First-principles data

GW (G₀W₀@PBE) run on 3C-silicon carbide (F-43m, #216) finished: theoretical band gap = 2.21 eV [observed: band gap 2.2 eV (β (cubic, diamond-type))]
r2SCAN run on GaAl3N4 (P3m1) finished: theoretical band gap = 3.90 eV [observed: Al0.75Ga0.25N (alloy, wurtzite, P63mc): band gap 5.25 eV (film, 300 K, deep-UV photoluminescence)]
LDA run on cubic Mo3Ag intermetallic (Pm-3m, #221), on the lattice of Mo3Ni finished: theoretical band gap = 0.00 eV
PBE+D3(BJ) run on hexagonal lanthanum(III) oxide, -0.5% uniaxial strain along [11-20] finished: theoretical band gap = 3.88 eV [observed: unstrained La2O3 (P-3m1): band gap 5.5 eV (optical edge)]